DFT results

With DFT (PBE), we obtain for HfTiSi2O8 [I-4m2] a formation energy of -2.94 eV/atom. Calculations on SrTi2HfO6 [P4/mmm] with MACE-MPA-0 (machine-learned potential) yield a formation energy of -2.88 eV/atom. Calculations on Hg7S5Se2 [R3m] (on the lattice of Cd7S5Se2) with DFT (PBEsol) yield a calculated band gap of 0.00 eV. With GW (G0W0 from PBE), we obtain for 2H-WSe2 (-1.2% biaxial strain in the (0001) plane) (remark: doubtful) a calculated band gap of 1.39 eV. In experiments on unstrained WSe2 (P63/mmc), the band gap is 1.2 eV (indirect). Calculations on NaOsCa2O6 [Fm-3m] with r2SCAN meta-GGA yield a volume of 12.5 Å³/atom. With DFT (PBE), we obtain for HfWN2 [P-3m1] a volume of 11.0 Å³/atom. Calculations on Pt2SSe3 [Cm] (+1.6% biaxial strain in the (100) plane, other dimensions held) with DFT-LDA yield an energy relative to the unstrained cell of 7.816 meV/atom and a mean in-plane stress, positive in tension of 4.006 GPa. With HSE06 hybrid DFT, we obtain for TlGaPAs [Pmm2] (+1.5% biaxial strain in the (001) plane) (remark: doubtful: the step to a band edge, which was taken from another method's bands, may not hold here) a calculated band gap of 0.00 eV. Calculations on InNbO4 [Cmmm] (at 15 GPa) with DFT (PBEsol) yield a calculated smallest direct gap of 2.256 eV. Calculations on L10 NiFe (+0.5% biaxial strain in the (001) plane) with DFT (PBE) yield a net magnetic moment of 1.64 μB/atom. When unstrained Fe0.5Ni0.5 (alloy, Fm-3m) is measured, the saturation moment per atom is 1.56 μB (single crystal, 300 K, disordered, volume magnetization). Calculations on V4Al2CO [P-3m1] with SCAN yield a density of states at the Fermi level of 0.556 states/eV per atom. Calculations on WSe3 [P4/nmm] with DFT (PBEsol) (remark: doubtful) yield a lowest optical phonon at the zone centre (negative if imaginary) of -68.59 cm⁻¹. Calculations on TiHfC2 [P3m1] with DFT (PBEsol) yield a density of 7.798 g/cm³, a mean distance to the nearest neighbour of 2.148 Å, a lattice constant a of 3.719 Å, a lattice constant c of 4.451 Å and a mean distance from the Hf site to its 4 nearest neighbours of 2.164 Å. Calculations on MgZnSe2 [Cm] (+1.6% biaxial strain in the (100) plane) with LAK yield a calculated smallest direct gap of 2.857 eV. With r2SCAN meta-GGA, we obtain for NiAgCu2 [P2] (+1.5% biaxial strain in the (001) plane) a density of states within about 0.2 eV of the Fermi level of 0.492 states/eV per atom. With DFT (PBEsol), we obtain for C15 CaPd2 [Fd-3m] a volume of 18.4 Å³/atom. With RPBE, we obtain for YNbO4 [P2/c] (+2% biaxial strain in the (010) plane) a volume of 13.1 Å³/atom. Experimentally, unstrained YNbO4 (C2/c) has a volume of 12.36 Å³/atom (diffraction). Calculations on Cs2AgYCl6 [Fm-3m] with DFT-LDA yield a calculated smallest direct gap of 3.963 eV. With DFT (PBE), we obtain for RuNiSi [F-43m] a density of 7.445 g/cm³, a mean distance to the nearest neighbour of 2.387 Å, a lattice constant a of 5.513 Å and a mean distance from the Ru site to its 4 nearest neighbours of 2.387 Å. Calculations on MgCdZn2S4 [P3m1] with HSE06+D3(BJ) yield a calculated band gap of 2.80 eV. Calculations on ZrTiPd2Si4 [Pm] with PET-OMAD-S (machine-learned potential) yield a bulk modulus of 140 GPa. Calculations on Cd6S5Se [P3m1] with MACE-MPA-0 (machine-learned potential) yield a shear modulus (Hill average) of 14.01 GPa, a Young's modulus (Hill average) of 38.36 GPa, an elastic constant C11 of 68.28 GPa, an elastic constant C12 of 43.35 GPa, an elastic constant C13 of 33.57 GPa and an elastic constant C33 of 81.77 GPa. Calculations on TiSO5 [Pnma] (at 1.5 GPa) with PBEsol0 yield a calculated smallest direct gap of 4.433 eV. Calculations on Sc2GaN3 [P-3m1] with DFT (PBEsol) yield a hole mass (harmonic mean over directions) of 0.683 m_e. Calculations on B3PAs2 [Imm2] (+0.8% biaxial strain in the (100) plane) with r2SCAN meta-GGA yield a lattice constant a of 3.317 Å, a lattice constant b of 10.05 Å, a lattice constant c of 4.740 Å, a density of 4.483 g/cm³, a mean distance to the nearest neighbour of 2.006 Å and a shortest distance from As to its first shell of neighbours of 2.063 Å. Calculations on SnGe3SSe3 [Pm] (at 2 GPa) with rev-vdW-DF2 yield a volume of 22.6 Å³/atom. With DFT (PBE), we obtain for RuIr [Pm-3m] a volume of 14.7 Å³/atom. With DFT-LDA, we obtain for Ge2Sc2Te5 [P-3m1] a calculated band gap of 0.63 eV. Calculations on W3MoO12 [P4] (-3% uniaxial strain along [001]) with PBE0@PBE yield a calculated band gap of 2.67 eV. With DFT (PBEsol), we obtain for Pt2Ni6GeSi3 [Pm] a lattice constant a of 5.319 Å, a lattice constant b of 3.738 Å, a lattice constant c of 7.181 Å, a density of 10.46 g/cm³, a mean distance to the nearest neighbour of 2.316 Å and a β of the conventional cell of 90.42 °. Calculations on vacancy-ordered double perovskite Rb2SnCl6 [Fm-3m] (+3% uniaxial strain along [110], other dimensions held) with DFT (PBEsol) yield a mean electronic relative permittivity of 2.890 and a long-wavelength refractive index (mean over directions) of 1.700. As measured, unstrained Rb2SnCl6 (Fm-3m) has a refractive index of 1.658 (at 589 nm). With SevenNet-l3i5 (machine-learned potential), we obtain for Ge5C [P2/m] a volume of 19.4 Å³/atom.